Computed values

Q: What does r²SCAN give for an O atom (bonded to 1 Ga and 2 Zn; 3.50 Å from the defect) at an O vacancy (charge 0; the missing O was bonded to 2 Ga and 1 Zn; nearest metals Ga at 1.5 Å, Ga at 1.6 Å, Zn at 1.9 Å, Ga at 3.5 Å and Zn at 3.5 Å) in amorphous In-Ga-Zn-O (In:Ga:Zn = 1:3:2) (remark: such values missed their lab check; a learned potential made the glass)?
A: The quadrupole coupling C_Q of ¹⁷O is 4.22 MHz and the field-gradient asymmetry η is 0.85.

Q: What does r²SCAN give for (001) cleavage through a layer of substitutional B on Si sites in moly disilicide [I4/mmm] (C11b structure, 2.44 B per nm² or 1 per 4 primitive cells of the plane, charge-neutral cell, cleaved between atomic planes 1.33 Å apart, Si-terminated on both sides) (remark: not checked against measurements)?
A: The change in the rigid work of separation per B atom (from the pure crystal's) is 0.00 eV, the peak traction (in rigid separation) is 35.5 GPa and the relative change in the peak traction (from the pure crystal's) is 0.5 %.

Task: estimate the binary-encounter-Bethe (BEB) theory on G0W0 levels//ωB97X-D3(BJ) result for gaseous GeMeF (name: fluoro(methyl)germanium) (remark: not checked against measurements).
Answer: total electron-impact ionization cross section at 10 eV 0.105 Å², total electron-impact ionization cross section at 12 eV 0.454 Å², total electron-impact ionization cross section at 15 eV 1.08 Å², total electron-impact ionization cross section at 20 eV 2.78 Å², total electron-impact ionization cross section at 30 eV 5.20 Å² and total electron-impact ionization cross section at 50 eV 7.19 Å²

Task: estimate the rev-vdW-DF2//r2SCAN+rVV10 result for the reaction Zr* + 4 F* + 3 CH3OH(g) → Zr vacancy + ZrF(OCH3)3(g) + 3 HF(g) at a top Zr atom (originally bonded to 6 F; already out on the surface, 6.4 Å from its lattice site) on F-terminated m-ZrO$_2$(-111) (18.0 F nm⁻²) (1.33 nm² cell of a rebuilt version of the surface) (remark: r2SCAN+rVV10 missed its lab check on which materials etch; the surface has many rebuilt forms, and lower ones may exist; the surface is metastable, as it has a lower form).
Answer: overall reaction energy per atom removed 3.27 eV

Q: What does optB88-vdW//rev-vdW-DF2 give for Hdmap adsorbed on Al-terminated Ni2Al3(10-11) (Hdmap: 1-dimethylamino-2-propanol) (remark: the same calculation in rev-vdW-DF2 missed its lab check)?
A: The adsorption energy (negative if bound) is -1.41 eV and the formation energy (against CH4(g), H2O(g), NH3(g) and H2(g)) is 3.07 eV.

Q: What does HSE give for Sn_Ga with added H near the a-HfO$_2$/a-InGaZnO$_4$ interface (depth in a-InGaZnO$_4$ = 1.2 Å, relative to interface 1) (remark: one site in one model; one charge is only metastable; includes a wider rearrangement of the stack; an unsure charge correction; this method missed its lab check)?
A: The transition level above valence band of amorphous InGaZnO4 (+2/+1) is 4.37 eV.

Q: What does r2SCAN+rVV10 give for one oxygen atom on suspended defect-free monolayer 1H-WSe$_2$ (at its lowest-energy site) (remark: a lower site may be missing)?
A: The distance from the sheet's mid-plane is 0.00 Å, the Bader charge of O is -1.17 e, the magnetic moment in the PAW sphere of O is 0.00 μB, the shortest distance from the guest O to the sheet's W is 1.99 Å, the largest displacement of an atom of the sheet is 0.13 Å and the net spin moment is 0.00 μB.

Task: estimate the RPBE ΔSCF on r2SCAN+rVV10 geometries result for an N atom (bonded to 3 Pt of the surface) of adsorbed atomic N on bare Pt(111) (coverage 0.94 per nm²).
Answer: core-level N 1s binding energy (from the Fermi level, calibrated to one measured line) 397.52 eV

Task: estimate the r2SCAN+rVV10 result for the etch step COF2(g) → COF (on 1 La and 1 O) + F (on 3 La), with the surface's La-O formed (COF2 breaking its C-F bond) on hexagonal La$_2$O$_3$(0001) with no adsorbates (A$_{cell}$ = 1.20 nm²) (remark: the saddle covers only a later part of the step; charges from the smooth valence density).
Answer: total Bader charge of the atoms that came from the gas (at the transition state) -0.29 e

Task: estimate the rev-vdW-DF2 result for the decomposition of NH$_3$* into NH$_2$* and H* over Rh(111) with MeCp preadsorbed at 1.9 × 10¹⁴ cm⁻² (slab cell with a surface area of 1.57 nm²) (remark: this method missed its lab check on clean surfaces' barriers).
Answer: activation barrier from the adsorbed reactant 1.28 eV, reverse activation barrier from the separately adsorbed products 1.21 eV and energy of the transition state relative to the gas-phase reactant 0.41 eV

Q: What does RPBE on r2SCAN geometries give for one impact of a neutral 25 eV Ar atom on hydroxylated monoclinic HfO$_2$(-111) with 2.3 terminal OH and 2.3 bridging OH per nm², after 3.1 exchanges per nm² of OH for Cl (0 K slab, normal-incidence trajectory whose line lies 0.33 Å from Hf 1.4 Å under the top and 1.66 Å from O 0.9 Å under the top, taken at the projectile's force maximum) (remark: not checked against measurements; one trajectory, not a mean)?
A: The potential energy (relative to the slab at rest and the projectile far away) is 21.39 eV.

Task: estimate the B3LYP-D4/C-PCM result for the second intermediate in the aqueous cleavage of the Si-As bond of SiH2(OH)-AsH2 (a cluster model of arsenic-doped silicon) by water (helped by NH3) (3 further explicit waters, etchant at 1 mol/L, associative path; at this point: with the bond broken and a new group on the center).
Answer: Si-As distance (bond to the leaving group) 4.359 Å

Task: estimate the r2SCAN ΔSCF on r2SCAN+rVV10 geometries result for a C atom (bonded to 3 H and N; C-N 1.47 Å; one of 3 alike) of intact adsorbed HfCp(NMe2)3 on F-covered Si(100)-p(2×1) with all dimers doubly occupied (one F per dimer Si) (coverage = 0.85/nm2) (remark: not checked against measurements; partly dissociated, with a bond stretched by over 18%; at best metastable, as a reacted form is lower).
Answer: core-level C 1s binding-energy shift (relative to C bonded to 3 H and N in gaseous HfCp(NMe2)3) 0.56 eV, initial-state part of the C 1s shift (relative to C bonded to 3 H and N in gaseous HfCp(NMe2)3) 2.10 eV and final-state (screening) part of the C 1s shift (relative to C bonded to 3 H and N in gaseous HfCp(NMe2)3) -1.54 eV

Q: What does HSE06 on r2SCAN+rVV10 geometries give for polar orthorhombic Hf$_{0.5}$Zr$_{0.5}$O$_2$ (Pca2₁) with N on 3.12% of anion sites, charge-compensated by vacancies on 1.56% of O sites ((001) film, -2% epitaxial strain, one Hf$_{16}$Zr$_{16}$O$_{61}$N$_2$ SQS supercell) (remark: not checked against measurements)?
A: The computed band gap (counting any defect levels) is 4.76 eV.

Task: estimate the r²SCAN result for an O atom (bonded to 1 In, 1 Ga and 1 Zn; 1.80 Å from the defect) at interstitial H (charge -1; as a hydroxyl; nearest metals Zn at 2.4 Å, In at 2.5 Å, Zn at 2.6 Å, Zn at 3.0 Å and In at 3.0 Å) in amorphous In-Ga-Zn-O (In:Ga:Zn = 2:1:2) (remark: such values missed their lab check; a learned potential made the glass; it may ionize in a larger cell; metals trap two of the electrons, and in HSE06 such forms are almost never as stable as charge +1; includes a lasting rearrangement of the glass).
Answer: quadrupole coupling C_Q of ¹⁷O 3.73 MHz and field-gradient asymmetry η 0.28

Q: What does r²SCAN give for dinickel silicide [Pnma] (lattice parameters b < a < c)?
A: The lattice constant a is 4.930 Å and the lattice constant c is 7.010 Å.
As measured, it has a = 5.009 Å (powder, X-ray diffraction, on the paper's own axes).